Computed values

formula	symmetry	case	functional	remark	result	experiment
NaSrIn3P4	P-43m	-	GGA-PBE	doubtful: the gap is so narrow that the bands may be inverted	orientationally averaged effective hole mass (harmonic average) 0.161 m_0	-
tetragonal ordered SrHf<sub>0.5</sub>Zr<sub>0.5</sub>O<sub>3</sub>	P4/mmm	under 5 GPa pressure	GGA-PBEsol	doubtful	orientationally averaged effective hole mass (harmonic average) 1.197 m_0	-
monoclinic NbTaO<sub>5</sub>	Pm	-0.75% [100] uniaxial strain	GGA-PBE	doubtful	orientationally averaged effective hole mass (harmonic average) 2.260 m_0	-
orthorhombic ZnHgCdTe<sub>3</sub>	Imm2	-	GGA-PBEsol	doubtful: the gap is so narrow that the bands may be inverted	orientationally averaged effective hole mass (harmonic average) 0.057 m_0	-
2H-tungsten diselenide	P6<sub>3</sub>/mmc	under uniaxial strain of +2% in the [1-100] direction, other dimensions fixed	optB88-vdW	-	orientationally averaged effective hole mass (harmonic average) 0.758 m_0	WSe2 (single layer, P63/mmc): hole mass 0.54 m_e (monolayer, film, ARPES)
orthorhombic ordered Sn<sub>0.25</sub>Si<sub>0.75</sub>O<sub>2</sub>	Immm	-	PBE+D3	-	orientationally averaged effective hole mass (harmonic average) 1.415 m_0	-
orthorhombic ordered In<sub>0.75</sub>Ga<sub>0.25</sub>P	Amm2	(001)-plane biaxial strain: +1.5%, cell clamped out of plane	GLLB-SC	-	orientationally averaged effective hole mass (harmonic average) 0.185 m_0	-
orthorhombic BAl<sub>3</sub>As<sub>4</sub>	Amm2	-	LDA	-	orientationally averaged effective hole mass (harmonic average) 0.182 m_0	-
monoclinic ordered Ga<sub>0.5</sub>Al<sub>0.5</sub>Sb	Cm	-	r²SCAN+D3(BJ)	-	orientationally averaged effective hole mass (harmonic average) 0.164 m_0	-
tetragonal ordered Cs<sub>3</sub>Cd<sub>0.5</sub>Zn<sub>0.5</sub>Cl<sub>5</sub>	I-42m	-	GGA-PBEsol	doubtful	orientationally averaged effective hole mass (harmonic average) 2.285 m_0	-
rhombohedral CdBaF<sub>2</sub>Cl<sub>2</sub>	R-3m	-	GGA-PBEsol	doubtful	orientationally averaged effective hole mass (harmonic average) 6.412 m_0	-
PbZnO2	P4mm	-1.2% uniaxial strain along [110]	mBJ	doubtful	orientationally averaged effective hole mass (harmonic average) 0.926 m_0	-
monoclinic In<sub>2</sub>BAlN<sub>4</sub>	Cm	-	GGA-PBE	-	orientationally averaged effective hole mass (harmonic average) 1.238 m_0	-
rock salt calcium selenide	Fm-3m	-	r²SCAN	-	orientationally averaged effective hole mass (harmonic average) 0.430 m_0	-
trigonal MgPb<sub>2</sub>S<sub>2</sub>Se	P-3m1	-	GGA-PBEsol	doubtful: the gap is so narrow that the bands may be inverted	orientationally averaged effective hole mass (harmonic average) 0.233 m_0	-
monoclinic ordered Sn<sub>0.25</sub>Ge<sub>0.5</sub>Si<sub>0.25</sub>O<sub>2</sub>	C2/m	-	r²SCAN+rVV10	-	orientationally averaged effective hole mass (harmonic average) 1.383 m_0	-
monoclinic ordered InP<sub>0.4</sub>As<sub>0.6</sub>	C2	-	r²SCAN	-	orientationally averaged effective hole mass (harmonic average) 0.086 m_0	-
rhombohedral ordered AlP<sub>0.5</sub>As<sub>0.5</sub>	R3m	under biaxial strain of -1% in the (0001) plane	GGA-PBE	-	orientationally averaged effective hole mass (harmonic average) 0.312 m_0; E<sub>strained</sub> − E<sub>unstrained</sub> 2.304 meV atom⁻¹; mean in-plane stress (negative in compression) -1.686 GPa	-
rhombohedral MgSrCl<sub>4</sub>	R-3m	-	GGA-PBE	doubtful	orientationally averaged effective hole mass (harmonic average) 1.587 m_0	-
NaPF6	Fm-3m	-	GLLB-SC	doubtful: the pseudopotential, basis or grid may have caused an error	orientationally averaged effective hole mass (harmonic average) 3.212 m_0	-
orthorhombic Ti<sub>2</sub>ZrPb<sub>3</sub>O<sub>9</sub>	Pmm2	under biaxial strain of -1% in the (001) plane	GGA-PBE	doubtful: it relaxed to a cell whose proportions differ from the given one's by over 8%	orientationally averaged effective hole mass (harmonic average) 0.597 m_0; E<sub>strained</sub> − E<sub>unstrained</sub> 0.683 meV atom⁻¹; mean in-plane stress (negative in compression) -0.989 GPa	-
3C-silicon carbide	-	+2% [110] uniaxial strain	GGA-PBEsol	-	orientationally averaged effective hole mass (harmonic average) 0.491 m_0; E<sub>strained</sub> − E<sub>unstrained</sub> 5.637 meV atom⁻¹; uniaxial tensile stress (negative in compression) 8.659 GPa	unstrained SiC (3C, F-43m): hole mass 0.45 m_e
tetragonal TaSc<sub>2</sub>KO<sub>6</sub>	P4mm	-	r²SCAN	doubtful	orientationally averaged effective hole mass (harmonic average) 2.098 m_0	-
trigonal PbGe<sub>5</sub>C<sub>6</sub>	P3m1	in the PbSi<sub>5</sub>C<sub>6</sub> lattice	r²SCAN+D3(BJ)	-	orientationally averaged effective hole mass (harmonic average) 0.541 m_0	-
monoclinic GeSi<sub>2</sub>N<sub>4</sub>	Cc	under biaxial strain of +1% in the (001) plane	PBEsol+D3(BJ)	doubtful	orientationally averaged effective hole mass (harmonic average) 1.270 m_0	-
Al2TiO5	Cmc21	-	GGA-PBEsol	-	orientationally averaged effective hole mass (harmonic average) 1.624 m_0	-
zinc blende ZnSe	F-43m	under biaxial strain of +1.2% in the (001) plane	LDA (VWN)	-	orientationally averaged effective hole mass (harmonic average) 0.201 m_0	unstrained ZnSe (F-43m): hole mass 0.6 m_e (density-of-states)
Sn2S3Se	Pm	-	PBE+D3(BJ)	doubtful	orientationally averaged effective hole mass (harmonic average) 0.734 m_0	-
trigonal YAlO<sub>3</sub> (yttrium orthoaluminate)	P3m1	-	GGA-PBEsol	-	orientationally averaged effective hole mass (harmonic average) 1.277 m_0	-
rhombohedral LaSb<sub>5</sub>O<sub>12</sub>	R-3m	(0001)-plane biaxial strain: +1.5%, cell clamped out of plane	GGA-PBEsol	doubtful	orientationally averaged effective hole mass (harmonic average) 2.048 m_0	-
calcite-type manganese(II) carbonate	-	-	GGA-PBEsol	doubtful	orientationally averaged effective hole mass (harmonic average) 3.152 m_0	-
trigonal ordered W<sub>0.75</sub>Mo<sub>0.25</sub>S<sub>0.5</sub>Se<sub>1.5</sub>	P3m1	-1.2% [11-20] uniaxial strain	GFN1-xTB (tight binding)	-	orientationally averaged effective hole mass (harmonic average) 0.825 m_0; E<sub>strained</sub> − E<sub>unstrained</sub> 1.453 meV atom⁻¹; uniaxial tensile stress (negative in compression) -2.132 GPa	-